First-principles data

At the PBE+D3(BJ) level, WC-type MoN (P-6m2) shows an electronic density of states near the Fermi level (within about 0.2 eV) of 0.541 states/eV per atom, a mean carrier speed at the Fermi energy of 6.342 10⁵ m/s and a structural energy difference relative to the P63mc form of 102.8 meV atom⁻¹.

According to r²SCAN, As₄Mn₃O₁₆Sn (#6) has a largest on-site spin moment of 4.460 μ_B.

At the optB86b-vdW level, Ge₄Si₂Ta₃ (#5) (+1.5% shear strain between [010] and [001]) shows an electronic density of states near the Fermi level (within about 0.2 eV) of 0.385 states/eV per atom.

According to r²SCAN+rVV10, HfSSe (C2/m) (at 4.5 GPa) (remark: without LO-TO splitting) has a highest Γ-point phonon frequency of 329 cm-1.

At the PBE+D3(BJ) level, MoTeSe (R3m) (+2% biaxial strain in the (0001) plane) shows an atomic volume of 22.2 A^3/atom.

At the HSEsol level, ordered Hf₀.₇₅Zr₀.₂₅O₂ (#38) shows a calculated minimum direct energy gap of 6.108 eV.

According to SevenNet-l3i5 (machine-learned potential), Pb3HfTi2O9 (Pmm2) (remark: without LO-TO splitting) has a highest Γ-point phonon frequency of 704 cm-1.

At the GGA-PBE level, hexagonal Mg2Ni (P6222) (+2.4% biaxial strain in the (11-20) plane) shows an atomic volume of 17.7 A^3/atom. When unstrained Mg2Ni (P6222) is measured, the volume is 17.25 Å³/atom (diffraction).

According to WC, Ge₂PbSi (#160) has an electronic density of states near the Fermi level (within about 0.2 eV) of 0.164 states/eV per atom and a mean carrier speed at the Fermi energy of 6.181 10⁵ m/s.

According to GGA-PBEsol, Mo3Cr3Pb2 (R32) has a DOS spin polarization near E_F of 22.93 %.

At the PET-OMat-S (machine-learned potential) level, ordered Si₂.₅Ge₀.₅C₂ (#8) (remark: without LO-TO splitting) shows a highest Γ-point phonon frequency of 886 cm-1.

At the r²SCAN level, NSc₃Te₃ (#189) shows an electronic density of states near the Fermi level (within about 0.2 eV) of 0.048 states/eV per atom.

At the HSE06@PBE level, ordered SnS₁.₂₅Se₀.₇₅ (#8) shows a calculated minimum direct energy gap of 1.290 eV. As measured, SnS1.25Se0.75 (alloy, P-3m1) has an optical gap of 1.71 eV (300 K, piezoreflectance).

At the GGA-PBE level, BGa₃N₈Sc₄ (#6) shows a calculated minimum direct energy gap of 2.302 eV.

According to GGA-PBEsol, ordered Sc₀.₇₅Al₀.₂₅N (#47) has an incompressibility of 220 GPa.

According to HSE06@PBE, LuO₇Si₂Y (#5) (-0.8% biaxial strain in the (001) plane) has a calculated minimum direct energy gap of 6.600 eV.

At the r²SCAN level, MgSO4 (Cmcm) (-1% biaxial strain in the (001) plane) shows an atomic volume of 10.8 A^3/atom. In the lab, unstrained MgSO4 (Cmcm) shows a volume of 10.96 Å³/atom (4 K, diffraction).

According to GGA-PBE, NiPtSi₂ (#31) has an atomic volume of 13.9 A^3/atom.

At the GGA-PBE level, O₆STiY (#149) shows a formation enthalpy of -2.18 eV per atom.

At the PBE+D3 level, cubic perovskite CsF₃Pb (+1.5% biaxial strain in the (001) plane) (remark: doubtful) shows a wavenumber of the lowest-lying optical phonon at the Brillouin zone centre (negative if imaginary) of 20.56 cm-1.

At the LDA level, GaSe (P-6m2) shows an atomic volume of 23.7 A^3/atom. Experimentally, GaSe (P-6m2) has a volume of 24.14 Å³/atom (diffraction).

According to GGA-PBE, As₂Ga₂InSb (#156) has a formation enthalpy of -0.18 eV per atom.

According to LDA, ordered AlP₀.₅As₀.₅ (#160) has a wavenumber of the lowest-lying optical phonon at the Brillouin zone centre (negative if imaginary) of 85.92 cm-1 and a mean clamped-ion dielectric constant of 8.872.

At the MACE-MPA-0 (machine-learned potential) level, CoTe₂Zn (#160) (+3% uniaxial strain along [1-100], other dimensions held) shows a ΔE vs. the undeformed cell of 5.020 meV atom⁻¹ and a uniaxial stress σ (positive in tension) of 2.022 GPa.

According to GGA-PBEsol, InN₂Y (#166) has a static ε_r of 36.3.

At the GGA-PBE level, half-Heusler AsCoZr shows an atomic volume of 16.6 A^3/atom.

At the GGA-PBE level, FeH₆Pb₂ (#225) (remark: doubtful) shows a hole effective mass (harmonic mean over directions) of 4.149 mₑ.

At the SevenNet-l3i5 (machine-learned potential) level, Hf₂O₆Ti (#21) shows a wavenumber of the lowest-lying optical phonon at the Brillouin zone centre (negative if imaginary) of 48.19 cm-1.

According to r²SCAN, Co₃Fe₄Pd (#65) has an electronic density of states near the Fermi level (within about 0.2 eV) of 0.732 states/eV per atom, a DOS spin polarization near E_F of -63.34 % and a largest on-site spin moment of 3.112 μ_B.

At the SCAN level, Al₃AsSb₂ (#8) (remark: doubtful: it includes the strain energy of another functional's geometry) shows a formation enthalpy of -0.31 eV per atom.

According to RPBE, AlAsIn₅P₅ (#156) (+1.6% uniaxial strain along [1-100]) has a calculated minimum direct energy gap of 0.675 eV.

At the GGA-PBEsol level, GaO₆Sr₂Ta (#87) shows a wavenumber of the lowest-lying optical phonon at the Brillouin zone centre (negative if imaginary) of 13.05 cm-1, a mean clamped-ion dielectric constant of 4.561, a directionally averaged long-wavelength refractive index of 2.136 and an optical birefringence (extraordinary minus ordinary) of 0.015.